First-principles data

TaNb2CN2 in Imm2, #44 by r²SCAN => cell volume per atom 11.0 Å^3/atom
InI (indium(I) iodide) in Cmcm, #63 by r²SCAN => cell volume per atom 37.9 Å^3/atom [experiment: volume = 37.35 Å³/atom (diffraction)]
Zn2SnSiO6 in R3, #146, +0.8% equibiaxial strain in (0001) by PET-OMAD-S (machine-learned potential) => cell volume per atom 10.3 Å^3/atom
Cs3ZnCl5 in I4/mcm, -1.5% uniaxial strain along [110] by GGA-PBEsol => cell volume per atom 33.0 Å^3/atom [experiment: unstrained Cs3ZnCl5 (I4/mcm): volume = 34.39 Å³/atom (292 K, diffraction)]